With DFT-PBEsol, we obtain for triclinic lutetium yttrium chromium oxide Lu5YCr2O12 [P1] a volume of 12.6 Å³/atom. With rev-vdW-DF2, we obtain for hexagonal ThOCl2 [P6_3/mmc] a volume of 22.7 Å³/atom. Calculations on monoclinic platinum selenide Pt5Se8 [C2/m] with DFT (r2SCAN) yield a volume of 21.9 Å³/atom. Calculations on monoclinic cadmium iron molybdenum oxide CdFeMo2O8 [P2] with DFT (r2SCAN) yield a volume of 11.6 Å³/atom. With r²SCAN+rVV10, we obtain for rhombohedral ordered Cs0.5K0.5I [R-3m] a volume of 49.3 Å³/atom. With r²SCAN+U, we obtain for rhombohedral uranium tantalum oxide UTaO4 [R-3m] a volume of 12.1 Å³/atom. With DFT (r2SCAN), we obtain for cubic Sn2Eu6NF [Fm-3m] a volume of 25.9 Å³/atom. Calculations on orthorhombic ordered Cs0.6Na0.4Br [Cmmm] with DFT (r2SCAN) yield a volume of 39.1 Å³/atom. Calculations on hexagonal molybdenum nitride MoN [P6_3/mmc] with DFT-PBEsol yield a volume of 12.4 Å³/atom. As measured, MoN (P63mc) has a volume of 10.01 Å³/atom (diffraction). With r²SCAN+U, we obtain for tetragonal Mn2OCl2 [I-4m2] a volume of 20.9 Å³/atom. With DFT-PBE, we obtain for orthorhombic strontium mercury titanium oxide SrHgTi2O6 [Immm] a volume of 11.9 Å³/atom. With DFT (r2SCAN), we obtain for cubic tungsten nickel silicide W6Ni16Si7 [Fm-3m] a volume of 11.6 Å³/atom.